r2SCAN meta-GGA predicts that Pb2CdUO6 [P21/c, monoclinic] has an average volume per atom of 15.4 Å3/atom.
r2SCAN meta-GGA gives LaAgSi [P-6m2, hexagonal] an average volume per atom of 23.8 Å3/atom.
r2SCAN+rVV10 gives Li3Y3USe8 [R-3m, rhombohedral] an average volume per atom of 24.6 Å3/atom.
r2SCAN meta-GGA gives Sc4InSnN2 [P-6m2, hexagonal] an average volume per atom of 17.0 Å3/atom.
r2SCAN meta-GGA predicts that Fe4Pd15Pt [P4/mmm] has an average volume per atom of 14.5 Å3/atom.
r2SCAN meta-GGA gives Ga4Sn [C2/m, monoclinic] an average volume per atom of 21.3 Å3/atom.
r2SCAN meta-GGA predicts that YCo2Ga [Pmma, orthorhombic] has an average volume per atom of 16.5 Å3/atom.
r2SCAN meta-GGA predicts that LiEuCo4P4 [P4/mmm, tetragonal] has an average volume per atom of 13.9 Å3/atom.
r2SCAN+rVV10 predicts that C10H18Cl4N4O2W [C2/c, monoclinic] has an average volume per atom of 11.1 Å3/atom.
r2SCAN meta-GGA predicts that CaV2O6 [Pmn21, orthorhombic] has an average volume per atom of 13.5 Å3/atom.
Experiment gives Ni3Te2 (P21/m) a volume of 17.41 Å³/atom (diffraction). r2SCAN meta-GGA gives Ni3Te2 [R32, rhombohedral] an average volume per atom of 17.6 Å3/atom.
r2SCAN meta-GGA predicts that LaMn2GeP [I4mm] has an average volume per atom of 18.7 Å3/atom.
r2SCAN meta-GGA gives Ti2PtZn [I4/mmm, tetragonal] an average volume per atom of 15.4 Å3/atom.
r2SCAN+U+rVV10 gives Mn2GeCl6 [C2/m, monoclinic] an average volume per atom of 24.2 Å3/atom.
r2SCAN meta-GGA predicts that MoPt3Zn2 [P4/mmm] has an average volume per atom of 14.5 Å3/atom.
r2SCAN+rVV10 gives Cs4Y3ScTe8 [R-3m, rhombohedral] an average volume per atom of 38.1 Å3/atom.
r2SCAN meta-GGA gives MgGa2SiAs4 [I-42m, tetragonal] an average volume per atom of 23.1 Å3/atom.
r2SCAN+rVV10 gives C30H24Mo4N6Ni2O14 [P-1, triclinic] an average volume per atom of 10.4 Å3/atom.
r2SCAN meta-GGA predicts that AgTaMoO6 [P-31c, trigonal] has an average volume per atom of 13.0 Å3/atom.
r2SCAN+rVV10 gives CsCeAuS3 [P21/m, monoclinic] an average volume per atom of 28.7 Å3/atom.
r2SCAN meta-GGA gives Sr2Mg2Pd [C2/c, monoclinic] an average volume per atom of 30.1 Å3/atom.
r2SCAN meta-GGA predicts that CsLiWO4 [Cc, monoclinic] has an average volume per atom of 20.5 Å3/atom.
r2SCAN meta-GGA gives Sr2AlO3F [P4/nmm, tetragonal] an average volume per atom of 13.1 Å3/atom.
r2SCAN+U predicts that BiCoPdO6 [P-31c] has an average volume per atom of 10.9 Å3/atom.